DFT results

LDA run on PbTe (lead telluride) (P63/mmc, No. 194) (remark: without LO-TO splitting) finished: maximum zone-center phonon frequency (no LO-TO splitting) = 111 cm-1 [lab value: PbTe (rocksalt, Fm-3m): highest zone-centre phonon = 25.81 cm⁻¹ (single crystal, 100 K, inelastic neutron scattering)]